Simulation summary

- L10 PtCo in P4/mmm, +4.5% (001) biaxial strain, out-of-plane dimension fixed: rSCAN net magnetization 1.26 μB/atom [measured: unstrained PtCo (P4/mmm): net moment = 1.2 μB/atom]
- defect chalcopyrite cobalt thiogallate, uud state: HSE06 calculated band gap E_g 2.93 eV
- SnAu5 in R32, under biaxial strain of -1.5% in the (0001) plane: PET-OMat-S (machine-learned potential) strain energy per atom 2.517 meV per atom, mean biaxial stress (tension positive) -1.501 GPa
- PtAgKF6 in P312, under biaxial strain of +1% in the (0001) plane: r²SCAN median optical transition energy 7.362 eV, strain energy per atom 0.647 meV per atom, mean biaxial stress (tension positive) 0.586 GPa